| compound | space group | system | method | remark | ionization energy [eV] | measured |
|---|---|---|---|---|---|---|
| 3R-MoSe2 | - | nanosheet, 1L | r2SCAN+rVV10 | - | 5.53 | - |
| BiSb3Te6 | - | nanosheet | LAK | - | 4.97 | - |
| YScN2 | - | (110)-oriented slab, roughly 10 Å in thickness, a {100} face of the cubic parent, outermost yttrium substituted with indium | PBEsol | - | 4.29 | - |
| 3R-WS2 | - | nanosheet, 1L | LDA | - | 5.94 | WS2 (R3m): ionisation energy = 5.74 eV (film, 1 layer) |
| Li3PS2Se2 | P-421m | (100) face, 6.2 Å slab | r2SCAN | - | 6.18 | - |
| InGaNSb | R3m | (11-20) face, 7.8 Å slab | LDA | - | 4.65 | - |
| Ga6Se3Te2S | - | nanosheet | PBE+D4 | doubtful | 5.78 | - |
| γ-InSe | - | nanosheet, N = 2 layers | HSE06 | - | 6.05 | - |
| SnSSe | P3m1 | nanosheet, N = 3 layers | HSE06@PBE | doubtful | 6.36 | - |
| monoclinic ZrO2 | - | (001) face, 5.3 Å slab | PBE0@PBE | - | 8.66 | - |
| LiGaSe2 | - | (11-20)-oriented slab, around 8 Å in thickness, indices relative to the ordered structure's axes, outermost Se exchanged for S | PBE | - | 5.77 | - |
| half-Heusler TiPtGe | - | (110) face, 8.3 Å slab | LDA | - | 4.48 | - |